DFT results

Crystal & Symmetry & Case & Functional & Remark & Highest zone-center phonon frequency [cm⁻¹] & observed \\
\hline
rhombohedral Se$_{3}$Y$_{2}$ & No. 166 & - & PBE+D3(BJ) & without LO-TO splitting & 222 & - \\
Zn2SeTe & R3m & -1% uniaxial strain along [0001] & PBEsol & without LO-TO splitting & 216 & - \\
M'-type O$_{4}$TaY & - & +1.6% biaxial strain in the (001) plane & PBE & without LO-TO splitting & 776 & unstrained O4TaY (M' (modified monoclinic), P2/c): highest zone-centre phonon = 818 cm⁻¹ (powder, Raman-active modes only, Raman spectroscopy) \\
tetragonal KLiN$_{2}$Sn & No. 115 & -1% biaxial strain in the (100) plane & PBEsol & doubtful: the pseudopotential, basis or grid may have caused an error; without LO-TO splitting & 563 & - \\
orthorhombic Ir$_{2}$NbO$_{8}$Ti & No. 65 & - & MACE-MPA-0 (machine-learned potential) & without LO-TO splitting & 682 & - \\
WC-type MoP & - & +3.38% shear strain between [1-100] and [11-20] & PBE & without LO-TO splitting & 400 & unstrained MoP (P-6m2): highest zone-centre phonon = 409 cm⁻¹ (single crystal, Raman at room temperature) \\
trigonal ordered InP$_{0.5}$As$_{0.5}$ & No. 156 & -0.5% uniaxial strain along [0001] & PBEsol & without LO-TO splitting & 303 & - \\
h-NSc & No. 194 & - & PBEsol & without LO-TO splitting & 503 & NSc (Fm-3m): highest zone-centre phonon = 340.7 cm⁻¹ (film, spectroscopic ellipsometry) \\